We ran HSE06 on LuV(BO$_{3}$)$_{2}$ in R-3, rhombohedral and found that its calculated smallest direct gap is 3.52 eV and its calculated E$_{gap}$ with SO coupling is 3.38 eV. When Rh$_{2}$SiAsPTe in P2$_{1}$, monoclinic is calculated with HSEsol, the calculated smallest direct gap is 1.04 eV, the calculated E$_{gap}$ with SO coupling is 0.92 eV, the density ρ is 7.57 g/cm^3 and the formation energy ΔE$_{cp}$ relative to the most competing phases is 68 meV atom⁻¹. We ran HSE06 on Rb$_{2}$WO$_{2}$F$_{4}$ in P2$_{1}$/m, monoclinic and found that its calculated smallest direct gap is 5.86 eV and its calculated E$_{gap}$ with SO coupling is 5.73 eV. When KTlIn$_{2}$Se$_{4}$ in I422, tetragonal is calculated with HSE06, the calculated smallest direct gap is 2.92 eV. When Sr$_{4}$HgAl$_{6}$O$_{14}$ in I-42m, tetragonal is calculated with r2SCAN, the calculated smallest direct gap is 3.52 eV. We ran r2SCANh on LaHSe in P-6m2, hexagonal and found that its calculated smallest direct gap is 3.34 eV, its density ρ is 6.08 g/cm^3 and its formation energy ΔE$_{cp}$ relative to the most competing phases is 18 meV atom⁻¹. When nitrogen(III) fluoride (NF$_{3}$) in P2$_{1}$3, cubic is calculated with HSE06, the calculated smallest direct gap is 8.94 eV. When Hg$_{3}$Zn$_{4}$Se$_{7}$ in P6$_{3}$, hexagonal is calculated with HSE06, the calculated smallest direct gap is 1.19 eV. We ran HSE06 on HfW$_{6}$O$_{12}$ in R-3, rhombohedral and found that its calculated smallest direct gap is 0.75 eV. We ran HSE06 on AgUS$_{3}$ in R3c, rhombohedral and found that its calculated smallest direct gap is 1.23 eV and its calculated E$_{gap}$ with SO coupling is 1.04 eV. We ran HSE06 on Li$_{3}$Nb$_{3}$MoRu$_{4}$Ge$_{4}$ in R3m, rhombohedral (no spin) and found that its calculated smallest direct gap is 0.66 eV and its density ρ is 8.39 g/cm^3. When CuPt-ordered InGaP$_{2}$ is calculated with HSE06, the calculated smallest direct gap is 1.48 eV, the calculated E$_{gap}$ with SO coupling is 1.45 eV, the density ρ is 4.45 g/cm^3 and the formation energy ΔE$_{cp}$ relative to the most competing phases is 40 meV atom⁻¹. Experimentally, it has a band gap of 1.8 eV (CuPt-ordered, 298 K, spontaneously ordered sample, approximate value) and a band gap of 1.85 eV (CuPt-ordered, 298 K, ordered alloy, smallest gap observed). When strontium zirconium oxide (SrZrO$_{3}$) in Pnma, orthorhombic is calculated with HSE06, the calculated smallest direct gap is 5.34 eV. When zirconium selenite (Zr(SeO$_{3}$)$_{2}$) in Pa-3, cubic is calculated with r2SCAN+rVV10, the calculated smallest direct gap is 4.70 eV. We ran PBEsol on MgIr$_{2}$P$_{2}$ in P3$_{2}$21, trigonal and found that its calculated smallest direct gap is 0.18 eV. We ran HSE06 on CuSiP in R3m, rhombohedral and found that its calculated smallest direct gap is 1.94 eV, its density ρ is 3.47 g/cm^3 and its formation energy ΔE$_{cp}$ relative to the most competing phases is 161 meV atom⁻¹. When LiInGeO$_{4}$ in P4$_{1}$22, tetragonal is calculated with HSE06, the calculated smallest direct gap is 4.34 eV and the density ρ is 5.47 g/cm^3. When SiF in P-3m1 is calculated with HSE06, the calculated smallest direct gap is 1.30 eV. We ran HSE06 on MgAl3SiAs5 in C2221 and found that its calculated smallest direct gap is 2.17 eV. We ran HSE06 on pyrochlore lanthanum hafnium oxide and found that its calculated smallest direct gap is 5.95 eV, its calculated E$_{gap}$ with SO coupling is 5.87 eV, its density ρ is 7.95 g/cm^3 and its formation energy ΔE$_{cp}$ relative to the most competing phases is -66 meV atom⁻¹. In experiments on La2Hf2O7 (Fd-3m), the density is 7.84 g/cm³ (pyrochlore). In experiments on La2Hf2O7 (Fd-3m), the band gap is 5.6 eV (film, photoconductivity). When KNaZn$_{2}$As$_{2}$ in P-3m1, trigonal is calculated with HSE06, the calculated smallest direct gap is 1.30 eV. We ran HSE06 on Cs$_{2}$NaNi$_{3}$RhTe$_{6}$ in R-3m, rhombohedral and found that its calculated smallest direct gap is 1.21 eV. We ran HSE06 on BaBi4Sn4O15 in Cmc21 and found that its calculated smallest direct gap is 2.40 eV. When orthorhombic germanium monoselenide is calculated with r2SCAN+rVV10, the calculated smallest direct gap is 1.03 eV. Experiment gives it a smallest direct gap of 1.21 eV (orthorhombic layered, 300 K, photoreflectance). When ZrSnTe$_{3}$ in R-3, rhombohedral is calculated with HSE06, the calculated smallest direct gap is 0.83 eV, the density ρ is 5.79 g/cm^3 and the formation energy ΔE$_{cp}$ relative to the most competing phases is 115 meV atom⁻¹. When SrCaTa3NbSi8O28 in P1 is calculated with HSE06, the calculated smallest direct gap is 5.23 eV. We ran HSE06 on β-tantalum oxide nitride in P2$_{1}$/c, monoclinic and found that its calculated smallest direct gap is 3.38 eV. Measurements on it find a smallest direct gap of 2.67 eV (powder, optical). We ran r2SCANh on brannerite-type cadmium metavanadate in C2/m, monoclinic and found that its calculated smallest direct gap is 3.55 eV, its density ρ is 4.82 g/cm^3 and its formation energy ΔE$_{cp}$ relative to the most competing phases is 5 meV atom⁻¹. As measured, CdV2O6 (C2/m) has a density of 4280 kg/m³. When monoclinic barium carbonate is calculated with HSE06, the calculated smallest direct gap is 6.38 eV, the calculated E$_{gap}$ with SO coupling is 6.26 eV, the density ρ is 4.13 g/cm^3 and the formation energy ΔE$_{cp}$ relative to the most competing phases is 11 meV atom⁻¹. In experiments on BaCO3 (Pnma), the density is 4.29 g/cm³ (293 K). We ran r2SCANh on NdPaO4 in R-3m (remark: 4f levels left out) and found that its calculated smallest direct gap is 4.76 eV and its calculated E$_{gap}$ with SO coupling is 4.40 eV. We ran r2SCAN+U on TlMnO$_{2}$ in P-1, triclinic and found that its calculated smallest direct gap is 1.70 eV and its calculated E$_{gap}$ with SO coupling is 1.61 eV. We ran r2SCAN+D4 on Si$_{6}$As$_{8}$Se$_{3}$ in P3m1, trigonal and found that its calculated smallest direct gap is 0.67 eV.